As measured, InN (P63mc) has a volume of 15.39 Å³/atom (diffraction). Calculations on InN (indium nitride) with PBEsol yield a mean atomic volume of 15.5 Å³/atom.
Calculations on CoPt₄Ni₂Cu intermetallic (P4mm, no. 99) with EAM (force field) yield a mean atomic volume of 12.7 Å³/atom.
Calculations on Al3P2As (C2/m) (Immm order) with PBEsol yield a mean atomic volume of 16.7 Å³/atom.
Experiment gives UNi2Sn (Fm-3m) a volume of 17.05 Å³/atom (diffraction). Calculations on Heusler UNi₂Sn with PBEsol yield a mean atomic volume of 16.2 Å³/atom.
With PBEsol, we obtain for La₄GeP₂Se (P1̄, no. 2) a mean atomic volume of 27.5 Å³/atom.
With r²SCAN+rVV10, we obtain for Ca₂NiAu₃Ga₄ intermetallic (P4̄m2, no. 115) a mean atomic volume of 19.0 Å³/atom.
With PBEsol, we obtain for Mg₂Pt₂ZnIn intermetallic (P4̄m2, no. 115) a mean atomic volume of 19.6 Å³/atom.
Calculations on Co₆PtNi intermetallic (C2/m, no. 12) with PET-OMat-S (machine-learned potential) yield a mean atomic volume of 11.5 Å³/atom.
In experiments on SO2 (Aea2), the volume is 18.45 Å³/atom (143 K, diffraction). With r²SCAN+D3(BJ), we obtain for SO2 (P42/mnm) a mean atomic volume of 10.2 Å³/atom.
In the lab, unstrained Fe2AlB2 (Cmmm) shows a volume of 9.28 Å³/atom (diffraction). With PBEsol, we obtain for Fe2AlB2 (Cmmm) (+2.4% biaxial strain in the (001) plane) a mean atomic volume of 9.1 Å³/atom.
Calculations on Rh₃PtCu₄ intermetallic (P2/m, no. 10) (pressure: 12 GPa) with r2SCAN yield a mean atomic volume of 12.4 Å³/atom.
Calculations on In₂Ga₂PSb₃ (P3m1, no. 156) with OFR2 yield a mean atomic volume of 29.2 Å³/atom.